Simulation summary

We ran PET-OMat-S (machine-learned potential) on HgSbTeI in #8 and found that its mean atomic volume is 39 Å^3/atom. We ran PBEsol on hexagonal LaBr<sub>3</sub> and found that its mean atomic volume is 30 Å^3/atom. Experimentally, it has a volume of 30.98 Å³/atom (diffraction). We ran PBEsol on Nb<sub>2</sub>La<sub>5</sub>O<sub>12</sub> in #12 and found that its mean atomic volume is 15 Å^3/atom. When HfTi5Si4 in P4/m is calculated with PBEsol, the mean atomic volume is 15 Å^3/atom. We ran HSE06 on Ba2InO3Br in P4/nmm and found that its mean atomic volume is 20 Å^3/atom. When Sn4GeSiC2 in Pm is calculated with PBEsol, the mean atomic volume is 22 Å^3/atom. When CdMg<sub>5</sub>YLa in #123 is calculated with PBEsol, the mean atomic volume is 24 Å^3/atom. We ran r²SCAN+rVV10 on Sn<sub>2</sub>Pb<sub>2</sub>Se<sub>2</sub>STe in #38 and found that its mean atomic volume is 28 Å^3/atom.